Formula  Symmetry  System  Functional  Remark  Ionization energy [eV]  measured
cubic SrF2  Fm-3m  (111) surface, 13.3 Å film  HSE06  -  9.3  SrF2 (Fm-3m): ionisation energy 10.96 eV (printed as work function, counted from valence band top)
GeTe  -  isolated sheet  PW91  -  4.3  -
BiF₄Na  R3̄m, no. 166  (112̄0) slab, 6.2 Å thick film  PBEsol+D3(BJ)  -  6.2  -
TeZn  -  (110) slab, 8.6 Å thick film  HSE06  -  5.7  ionisation energy 5.76 eV ((110) face)
HfO₄Zr  Cmmm, no. 65  (010) slab, 6.9 Å thick film  PBEsol  -  7.3  -
InS₃Sb₃Se₃  -  isolated sheet  rev-vdW-DF2  doubtful  5.3  -
GeO₄Si  P2₁, no. 4  (001) slab, 21.4 Å thick film  PBE+D3  -  8.2  -
SnO  Pmn21  sheet, 2 layers  rev-vdW-DF2  -  5.4  SnO (P4/nmm): ionisation energy 4.65 eV (film, p-type, measured in air, photoelectron spectroscopy in air)
HfN₂O₂W  Pc, no. 7  (010) slab, 10.1 Å thick film  PBEsol  -  7.2  -
B₃NP₂  Imm2, no. 44  (100) slab, 9.0 Å thick film  HSE06  -  6.2  -
TiAsCl  P3m1  sheet, 1 layer  PBE+D3(BJ)  doubtful  5.0  -
perovskite BaS₃Zr  Pnma, no. 62  (100) slab, 10.8 Å thick film  HSE06  -  6.3  -
LiAgTe  F-43m  (110) surface, 6.9 Å film  HSE06@PBE  -  4.8  -
AlAs  -  (110) film, about 10 Å thick, with Sb for the outermost As  HSE06+D3(BJ)  -  5.2  -
zinc-blende HgSe  F-43m  (110) surface, 8.7 Å film  HSE06  -  5.8  HgSe (F-43m): ionisation energy 5.8 eV (photoelectric threshold)
Al₂InP₃  -  (010)-cut slab, slab thickness ca. 12 Å, Miller indices {110} in the underlying cubic lattice, As substitution at the outermost P positions  PBE+D3(BJ)  -  5.3  -
rock-salt PbTe  -  (001) slab, 19.3 Å thick film  optB88-vdW  -  4.9  PbTe (Fm-3m): ionisation energy 5 eV (sum of gap and electron affinity)
Br₄Cl₂Mg₃  -  isolated sheet  PBEsol  -  7.5  -
InAlPAs  R3m  (11-20) surface, 4.1 Å film  PBEsol  -  5.6  -
SSeZn₂  P6₃mc, no. 186  (101̄0) slab, 10.1 Å thick film  PBE0@PBE  -  6.6  -
4H-C  -  (0001) slab, H-terminated 8.3 Å slab  PBEsol+D3(BJ)  -  3.4  -
C₂PbSi  R3m, no. 160  (112̄0) slab, 6.8 Å thick film  HSE06@PBE  doubtful: the step to a band edge, which was taken from another method's bands, may not hold here  3.9  -
Bi₂Se₃  -  isolated sheet  WC  -  6.1  -
Pt₂S₆Sn  -  Se incorporated on the S sublattice (next to 1 Pt and 2 Sn) in a sheet, 1 out of 18  PBEsol  doubtful  6.0  -
InSb  -  (110) slab, 13.8 Å thick film  PBE  -  4.5  ionisation energy 4.77 eV (single crystal, (110) face, 300 K, p-type, 5e14 cm-3, photoelectric emission)
BaCO3  Pnma  (001) surface, 13.3 Å film  HSE06@PBE  -  5.5  -
CuPt-ordered GaInP₂  R3m, no. 160  (112̄0) slab, 4.1 Å thick film  PBE  -  5.5  -
O₂SrZn  Pnma, no. 62  (001) slab, 11.3 Å thick film  PBEsol  -  5.4  -
C₂Ge₂Si₃Sn  P3m1, no. 156  (112̄0) slab, 9.1 Å thick film  r2SCAN  -  4.6  -
Al₂N₃Y  P2₁/m, no. 11  (100) slab, 11.1 Å thick film  r2SCAN+SOC  -  2.8  -
ClNa  -  (110) slab, 15.8 Å thick film  PBEsol  -  6.2  ClNa (Fm-3m): ionisation energy 9 eV
S₃SeSn₂  -  neutral S vacancy defect in a sheet, 36-atom simulation cell  PBE  doubtful  5.7  -